First-principles data

1. delafossite silver indium oxide (R-3m, No. 166), +2.4% uniaxial strain along [1-100]: optB86b-vdW atomic volume 15.1 Å^3/atom [observed: unstrained AgInO2 (R-3m): volume = 14.63 Å³/atom (diffraction)]
2. MgGaAl (I4mm): PET-MAD-S 1.6 (machine-learned potential) bulk modulus K 55 GPa
3. InGaAlBN4 (I-4): DFT-HSE06 computed lowest direct bandgap 3.145 eV
4. Ba$_{2}$CaMoO$_{6}$ (C2/m, No. 12): DFT-r2SCAN softest optical mode frequency at q = 0 (negative if unstable) 25.37 cm⁻¹